Simulation summary

Calculations on the (100) surface of Pt4CuSn [C2/m] (4.4 Å film) with DFT-PBEsol (remark: doubtful) yield a density of states within about 0.2 eV of the Fermi level of 1.053 states/eV per atom.
With DFT-HSE06, we obtain for Si incorporated on the O sublattice (Si$_\text{O}$) in zircon-type VGdO$_4$ (1 of 24 replaced) a calculated gap between filled and empty levels of 1.401 eV, a net spin moment of the cell of 44 μB and a largest spin moment on one atom of 6.953 μB.
In experiments on PtO2 (P-3m1), the band gap is 1.3 eV (film, optical). With DFT-HSE06, we obtain for Ga incorporated on the Pt sublattice (Ga$_\text{Pt}$) in β-PtO$_2$ [Pnnm] (1 of 8 replaced) a calculated widest gap near the Fermi level of 1.376 eV, a calculated gap between filled and empty levels of 0.000 eV, a net spin moment of the cell of 1 μB and a largest spin moment on one atom of 0.082 μB.
With WC, we obtain for Bi incorporated on the Si sublattice (Bi$_\text{Si}$) in PdHfSi [Pnma] (1 of 8 replaced) a calculated gap between filled and empty levels of 0.000 eV.
Calculations on Ge substituting for As in a sheet of AsP (1 in 24) with DFT-r2SCAN yield a lattice constant a of 3.442 Å, a lattice constant b of 5.945 Å, a height between the outermost atoms of 1.557 Å, a mean distance from the doped site to its 3 nearest neighbours of 2.388 Å and a change in area per atom of 0.520 %.
With BEEF-vdW, we obtain for a neutral Y antisite on the Pt site (Y$_\text{Pt}$) in Al$_3$Pt$_2$Y [P-3m1] (54 atoms per supercell, pure elements as reference) (remark: doubtful: it includes the strain energy of another functional's geometry) a defect formation energy of 3.5 eV.
Calculations on TlKSe$_2$ [I4/mcm] with TASK yield a calculated smallest direct gap of 2.111 eV.
With DFT-r2SCAN, we obtain for a (010) film of Ag2SnSe3 (about 13 Å thick ({110} on the underlying cubic axes)) a density of states within about 0.2 eV of the Fermi level of 0.049 states/eV per atom.
With DFT-PBEsol, we obtain for BiScCd [P4/nmm] a density of states within about 0.4 eV of the Fermi level of 0.572 states/eV per atom.
Calculations on PtSn$_2$S$_2$Se$_4$ [Cm] with rev-vdW-DF2 yield a mean electron mass of 0.34 m_e.
Calculations on ordered CoGe$_{0.2}$Si$_{0.8}$ [P4/m] with DFT (LDA) yield a density of states within about 0.2 eV of the Fermi level of 0.672 states/eV per atom.
Calculations on the CuAgCs$_2$O$_4$ (010) surface [Amm2] (t$_{film}$ = 5.2 Å) with HISS yield an ionization energy of 4.9 eV.
Calculations on a neutral vacancy on the Sr sublattice (V$_\text{Sr}$) (site 2 of 2) in CuSr$_2$Si [R3m] (28 atoms per supercell, pure elements as reference) with DFT-r2SCAN yield a defect formation energy of 2.3 eV.
With HISS+SOC, we obtain for a two-dimensional (2D) nanosheet of PbGeI$_4$ [C2/m] (3L) a calculated band gap of 2.6 eV.
With DFT-HSE06, we obtain for a neutral In vacancy in HInO2 [P213] (64-atom cell, from the pure elements) a defect formation energy of 8.2 eV.
Calculations on the VZn$_2$AcN$_4$ (100) surface [I-42m] (t$_{film}$ = 10.7 Å) with DFT-PBEsol yield an ionization energy of 5.1 eV.